Pt2Si in P63/mmc / SevenNet-0 (machine-learned potential) (remark: doubtful: it relaxed to a cell whose proportions differ from the given one's by over 8%) / average volume per atom 14.8 Å^3/atom; vs expt.: Pt2Si (I4/mmm): volume 15.49 Å³/atom (diffraction)
C15 CaPt$_2$ in Fd$\bar{3}$m / vdW-DF2 / average volume per atom 20.9 Å^3/atom
Ru3Ir in Pmm2 / LAK / average volume per atom 14.2 Å^3/atom
GeN$_4$Si$_2$ in P2$_1$/m / PET-OMAD-S (machine-learned potential) / average volume per atom 11.1 Å^3/atom
B$_2$Co$_2$FeNi in Cm / DFT (PBEsol) / average volume per atom 8.5 Å^3/atom
Br$_2$ClCuLi$_2$ in P3m1 / DFT (LDA) / average volume per atom 17.6 Å^3/atom
ferroelectric sodium nitrite, (100)-plane biaxial strain: -1.2% / DFT (LDA) / average volume per atom 12.0 Å^3/atom; vs expt.: unstrained NaNO2 (Imm2): volume 13.92 Å³/atom (diffraction)
CoBC12P in Ima2 / DFT (PBE) / average volume per atom 7.5 Å^3/atom
ordered Cd$_{0.625}$Hg$_{0.375}$S$_{0.875}$Se$_{0.125}$ in R3m / PET-MAD-S 1.6 (machine-learned potential) / average volume per atom 26.1 Å^3/atom
Ni in I4/mmm / DFT (PBE) / average volume per atom 11.0 Å^3/atom; vs expt.: Ni (Fm-3m): volume 10.94 Å³/atom (diffraction)
SnO2 in Fd-3m / revPBE / average volume per atom 29.8 Å^3/atom; vs expt.: SnO2 (P42/mnm): volume 11.92 Å³/atom (diffraction)
ordered HgS$_{0.5}$Te$_{0.5}$ in R3m / Stillinger-Weber (force field) / average volume per atom 29.0 Å^3/atom
ordered Sn$_{1.5}$Ge$_{0.5}$SiN$_4$ in Pm, (100)-plane biaxial strain: +2% / MACE-MPA-0 (machine-learned potential) / average volume per atom 14.2 Å^3/atom
B$_6$P (boron subphosphide) in R$\bar{3}$m, under 3 GPa pressure / DFT (LDA) / average volume per atom 8.4 Å^3/atom
CsF$_4$Ni in P4/n / PBE+U / average volume per atom 16.4 Å^3/atom
ordered In$_{0.75}$Al$_{0.25}$Sb$_{0.5}$As$_{0.5}$ in C2, (100)-plane biaxial strain: +0.8% / DFT (PBEsol) / average volume per atom 29.8 Å^3/atom
LiBC (lithium borocarbide) in P6$_3$/mmc / DFT (PBE) / average volume per atom 7.7 Å^3/atom
Be$_3$S$_3$SeZn in R3m / DFT (r2SCAN) / average volume per atom 16.4 Å^3/atom
cubic lead hafnium oxide in Pm$\bar{3}$m / DFT (LDA) / average volume per atom 13.6 Å^3/atom; vs expt.: PbHfO3 (Pbam): volume 14.12 Å³/atom (diffraction)
ordered In$_{0.5}$Ga$_{0.5}$N in P3m1, (11$\bar{2}$0)-plane biaxial strain: -3% / PET-OMAD-S (machine-learned potential) / average volume per atom 13.0 Å^3/atom
C$_5$Sb$_6$Se$_5$ in Cm / DFT (PBEsol) / average volume per atom 21.6 Å^3/atom
HfO$_6$Pb$_2$Sn in Pmm2 / DFT (PBE) / average volume per atom 14.6 Å^3/atom
ordered ZnS$_{0.6}$Se$_{0.2}$Te$_{0.2}$ in Imm2 / DFT (PBEsol) / average volume per atom 21.5 Å^3/atom
Fe$_4$O$_7$RbSb in P6$_3$mc / PBE+U / average volume per atom 13.8 Å^3/atom